crystal, space group, case, method, remark, result, experiment
NbNiSi, "F4̄3m, no. 216", "(110) surface, 10.0 Å film", PBE, doubtful, average DOS within approximately ±0.2 eV of the Fermi level 0.454 states/eV per atom, -
Ti, -, "(101̄0) surface slab, about 11 Å thick, with Al for the outermost Ti", PBE, -, average DOS within approximately ±0.2 eV of the Fermi level 1.121 states/eV per atom, -
ZnCd4S4Te, I-4m2, -, PBEsol, -, hole eff. mass (directional harmonic avg.) 0.521 mₑ; mixing enthalpy with respect to I4̄m2 Zn₅S₄Te and I4̄m2 Cd₅S₄Te 9.124 meV atom⁻¹, -
calcite-type AlBO₃, -, -, PBE0@PBE, -, calculated largest energy gap near the Fermi level 8.771 eV; calculated gap between the highest occupied and lowest unoccupied levels 8.771 eV, -
CuTe2Br, P21/c, -, MACE-MPA-0 (machine-learned potential), -, volume 30.9 A^3/atom, volume 28.44 Å³/atom (diffraction)
orthorhombic perovskite BaCeO₃, "Pnma, no. 62", "(001) surface, 9.3 Å film", PBEsol, -, electron affinity 3.13 eV, -
TiTa₂NbO₈, "Imm2, no. 44", "(010) surface, 10.3 Å film", HSE03, doubtful, largest atomic spin magnetic moment 0.610 Bohr magnetons, -
BN, "P6̄m2, no. 187", -, PBE0@PBE, -, calculated band gap Eg 6.42 eV, optical gap 6.04 eV (deep-UV cryogenic micro-photoluminescence of the exciton)
stishovite (SiO2), P42/mnm, "(110) surface, 6.0 Å film", RPBE, doubtful: it includes the strain energy of another functional's geometry, surface energy per unit area 0.54 J/m2, SiO2 (phase not stated): mean surface energy 0.307 J/m² (silica)
MgSb2, P21/m, "(001) surface, 8.4 Å film", PBE, -, average DOS within approximately ±0.2 eV of the Fermi level 0.386 states/eV per atom, -
IrCu, "P6̄m2, no. 187", "(112̄0) surface, 8.0 Å film", PBEsol, -, surface energy per unit area 2.54 J/m2, -
K4PtNiH4, P4/mmm, "(110) surface, 8.5 Å film", PBEsol, -, calculated band gap Eg 0.21 eV, -
ordered In₀.₅AlGa₀.₅Se₃, "Cm, no. 8", "2D form, 2 layers", PBE+D3(BJ), -, mean nearest-neighbour (NN) spacing 2.440 Å; vertical height h between the lowest and highest atoms 14.88 Å; average interlayer spacing 8.683 Å, -
Pt₂Rh, "P3̄m1, no. 164", "(0001) surface, 6.8 Å film", PBE, -, calculated band gap Eg 0.00 eV, -
SnGeSe4, C2/m, "sheet, 3 layers", LDA, -, electron affinity 5.89 eV, -
InSb₃SeS₂Te₃, -, 2D form, HSE06@PBE, -, calculated band gap Eg 0.97 eV, -
NbV, -, "(100) surface slab, about 8 Å thick", PBE, doubtful, calculated band gap Eg 0.00 eV, -
β-LiGaO₂, -, "(100) surface, 8.1 Å film", LDA, doubtful: it includes the strain energy of another functional's geometry, surface energy per unit area 1.60 J/m2, -
MgZnO2, R-3m, -, PBEsol, -, hole eff. mass (directional harmonic avg.) 1.063 mₑ, -
CoAuIn₂Al₂, "R3̄m, no. 166", "(112̄0) surface, 8.4 Å film", PBE, -, surface energy per unit area 0.97 J/m2, -
vulcanite CuTe, Pmmn, "neutral Te vacancy, 32-atom cell", r2SCAN+D3(BJ)-ATM, -, average DOS within approximately ±0.4 eV of the Fermi level 0.408 states/eV per atom, -
Ir₇Pt, "P1̄, no. 2", -, r2SCAN, -, average DOS within approximately ±0.4 eV of the Fermi level 0.985 states/eV per atom, -
ordered PbZr₀.₅Ti₀.₅O₃, "I4mm, no. 107", -, PBEsol, -, unit cell dimension a 5.664 Å; lattice constant c 8.292 Å; volumetric mass density 8.107 g/cm³; mean nearest-neighbour (NN) spacing 2.049 Å; average distance between Pb and its 8 nearest neighbours 2.705 Å, -
TiMoTe4, Pmn21, -, LDA, doubtful: it includes the strain energy of another functional's geometry, formation energy -0.42 eV per atom, -
ordered Cd₀.₇₅Hg₀.₂₅Te, "Cm, no. 8", "(010) surface, 6.9 Å film", LDA, doubtful: it includes the strain energy of another functional's geometry, surface energy per unit area 0.29 J/m2, -
InP, -, "(110) surface slab, about 8 Å thick, with Y for the outermost In", AM05, -, electron affinity 3.75 eV, -
GeSi₂N₄, "P2₁/m, no. 11", "(010) surface, 4.4 Å film", PET-OMat-S (machine-learned potential), -, surface energy per unit area 2.51 J/m2, -
LiAlS₂, "R3m, no. 160", "Vac(Al)⁰ center, 28-atom cell", HSE06@PBE, doubtful, calculated largest energy gap near the Fermi level 1.481 eV, -
GeSi₅, "Imm2, no. 44", "(100) surface, 3.9 Å film, hydrogen-capped", LAK, -, IP 5.31 eV, -
Cs2MnTe2, C2/c, "neutral Te vacancy, 30-atom cell, from the pure elements", PET-OMat-S (machine-learned potential), -, E_form 3.37 eV, -
Ba₂ZnMoO₆, "Fm3̄m, no. 225", "(110) surface, 8.7 Å film", PBEsol, -, electron affinity 3.61 eV, -
AuInSn, C2/m, -, PBE, -, formation energy -0.12 eV per atom, -